Computed values

* Te (C2): rVV10 V/N 35.6 Å³ per atom [experiment: Te (P3121): volume = 33.99 Å³/atom (diffraction)]
* TaTiSi2 (Cmmm): GGA-PBE V/N 15.4 Å³ per atom
* ordered Sn0.5Si0.125Ge0.375 (P3m1), neutral Li at an interstitial site (Li_i), relative to the pure elements, supercell of 32 atoms: SCAN (remark: doubtful: it includes the strain energy of another functional's geometry) ΔEf -0.19 eV
* gray antimony (Sb), (11-20) facet, slab thickness = 4.4 Å: PET-MAD-S 1.6 (machine-learned potential) surface energy 0.30 J m-2
* SnGeSi6O16 (Fmmm): PBE+D3(BJ) (remark: doubtful: it includes the strain energy of another functional's geometry) formation energy referenced to the Pmmm phases of GeSi3O8 and SnSi3O8 -1.983 meV/atom
* ordered InSb0.75P0.25 (P-43m): DFT-LDA formation energy -0.09 eV/atom
* ordered Na0.5Li0.5Ba0.75Sr0.25H3 (P-4m2): r²SCAN+D3(BJ) (remark: doubtful: it includes the strain energy of another functional's geometry) formation energy -0.56 eV/atom
* ordered GeTe0.5Se0.5 (Pmc2_1), two-dimensional crystal, layer count 1: vdW-DF-cx (remark: doubtful: it includes the strain energy of another functional's geometry) formation energy -0.03 eV/atom
* ordered Mg0.75Zn0.25O (Pm-3m), neutral O-site vacancy (V_O) (next to 6 Mg), 32-atom supercell: HSE calculated largest Eg near the Fermi energy 2.382 eV, calculated E_LUMO − E_HOMO 2.382 eV
* NiWO4 (P2/c), (001) surface, 7.3 Å film: GGA-PBEsol (remark: not the ground state) mean nearest-neighbour (NN) spacing 1.843 angstrom, slab thickness between the outermost nuclei 6.542 angstrom, smallest interatomic separation 1.768 angstrom
* CaBe2CS (P3m1), (11-20) facet, slab thickness = 5.1 Å: GGA-PBE surface energy 0.72 J m-2
* In, (001)-cut slab, roughly 11 Å in thickness, outermost In sites occupied by Cu: GGA-PBEsol calculated band gap Eg 0.00 eV
* ordered Sc0.6In0.2Al0.2N (I4mm): GGA-PBEsol (remark: doubtful) lowest optical phonon frequency at Γ (imaginary shown as negative) -78.94 1/cm
* SnCdSSe (R3m), two-dimensional crystal, layer count 1: rVV10 cleaving energy 0.37 J m-2
* orthorhombic ZnGeN2 (Pna21): HSE calculated band gap Eg 3.27 eV [experiment: band gap = 3.4 eV (direct)]
* TiWV2Ge8 (C222): GGA-PBE V/N 15.4 Å³ per atom
* Ge4BiSb3Se10 (Pm): HSE (remark: doubtful: it includes the strain energy of another functional's geometry) formation energy referenced to the Cm phases of Ge2Sb2Se5 and Ge2Bi2Se5 2.705 meV/atom
* La4Pb3 (I-43d), substitutional Ag on the Pb site (Ag_Pb), 1/12 substitution: r²SCAN substitution energy 2.15 eV
* InAl2P2As (Imm2), neutral In-site vacancy (V_In), relative to the pure elements, supercell of 30 atoms: MACE-MPA-0 (machine-learned potential) ΔEf 2.36 eV
* ordered Sc0.5Ga0.5N (R-3m), (11-20) facet, slab thickness = 4.7 Å: DFT-LDA calculated lowest direct band-gap energy E_dir 0.169 eV
* Al3Sn (I4/mmm), (100) surface, 6.4 Å film: GGA-PBE (remark: doubtful: it includes the strain energy of another functional's geometry) surface energy 0.52 J m-2
* TiGeO4 (Cmmm), (010) facet, slab thickness = 12.9 Å: GGA-PBEsol mean nearest-neighbour (NN) spacing 1.863 angstrom, slab thickness between the outermost nuclei 12.35 angstrom, smallest interatomic separation 1.800 angstrom
* Mg2Zn5O7 (R3m), substitutional Al on the Mg site (Al_Mg) (site 2 of 2), 1/6 substitution: DFT-LDA calculated largest Eg near the Fermi energy 0.809 eV, calculated E_LUMO − E_HOMO 0.000 eV
* Al2GaP3 (Cmc2_1): MACE-MPA-0 (machine-learned potential) formation energy referenced to the P63mc phases of GaP and AlP 4.127 meV/atom
* AgCrS2 (R3m), (11-20) surface, 6.9 Å film: GGA-PBEsol ionization potential 4.81 eV
* delta′-Ti2N (I41/amd), neutral N vacancy, 30-atom cell: r²SCAN density of electronic states g(E) within roughly 0.4 eV on either side of the Fermi level 0.557 states/eV per atom
* CuGaSSe (Cc): PET-OMAD-S (machine-learned potential) Voigt–Reuss–Hill shear modulus 30.12 GPa, modulus of elasticity (Hill average) 79.62 GPa, polycrystalline Poisson's ratio ν (Hill average) 0.322, speed of sound (longitudinal, polycrystalline) 4.730 km/s, isotropic aggregate VS 2.425 km/s, θD from elastic constants 298.9 K
* Cs2LiInBr6 (Fm-3m), neutral H interstitial, 30-atom cell, from the pure elements: GGA-PBE ΔEf 1.25 eV
* Nb, (110) facet, slab thickness = 9.3 Å: GGA-PBEsol density of electronic states g(E) within roughly 0.2 eV on either side of the Fermi level 1.334 states/eV per atom
* bulk Janus 3R-MoSSe, two-dimensional crystal, 3 layers thick: PBE+rVV10L (remark: doubtful) ionization potential 5.91 eV
* rutile VO2, (001) facet, slab thickness = 5.7 Å: GGA-PBEsol density of electronic states g(E) within roughly 0.2 eV on either side of the Fermi level 0.511 states/eV per atom, spin polarization around the Fermi energy 98.08 %, highest spin moment of any atom 1.132 Bohr magnetons
* PtNiGe (Pmmn), (100) facet, slab thickness = 5.6 Å: r²SCAN (remark: doubtful: it includes the strain energy of another functional's geometry) surface energy 1.29 J m-2